Calculated properties

| formula | space group | theory | result | expt. |
|---|---|---|---|---|
| Eu3HF5 | Amm2, no. 38 | r²SCAN | ρ 6.99 g/cc; E_compound − E_competing phases 16 meV per atom; cohesive energy 4.98 eV per atom | - |
| Li2PdC2 | P-3m1 | r²SCAN | volume 13.2 A^3/atom | - |
| B6Se | R-3m | HSE | calculated Eg^dir 2.16 eV | - |
| K2AgSb | Cmcm, no. 63 | HSE | volume 35.0 A^3/atom | K2AgSb (C2221): volume = 33.97 Å³/atom (diffraction) |
| zincblende HgTe | - | r²SCAN | magnetic moment 0.00 μ_B/atom | - |
| TbAgZn | Pnma, no. 62 | GGA-PBE | volume 21.2 A^3/atom | - |
| PbS2O7 | P-1, no. 2 | r2SCAN with spin-orbit coupling | r²SCAN spin-splitting energy ΔE at the VBM 0.000 meV; r2SCAN Rashba coefficient αR at the valence band maximum 0.00 eV Å; CB-edge spin splitting Δc from r2SCAN 0.000 meV; CBM Rashba splitting parameter calculated with r²SCAN 0.00 eV Å; valley splitting at the valence band maximum (r2SCAN) 0.000 meV | - |
| Cs3Ni(CN)3 | P-62m, no. 189 | r²SCAN | magnetic moment 0.00 μ_B/atom | - |
| Ca2H(BH4)3 | P1, no. 1 | r²SCAN | volume 10.6 A^3/atom | - |
| Cs2WS4 | Pmn21 | HSE | calculated electronic band gap 3.09 eV | - |
| Mn2SbO6 | P4_2/mnm, no. 136 | r²SCAN | magnetic moment 0.78 μ_B/atom | - |
| wurtzite BeO | P63mc | r²SCAN | bulk modulus B 225 GPa; modulus of rigidity 167 GPa; elastic modulus 402 GPa | bulk modulus = 220 GPa, shear modulus = 162 GPa (bromellite, 298 K), Young's modulus = 310 GPa (wurtzite, ceramic, 298 K) |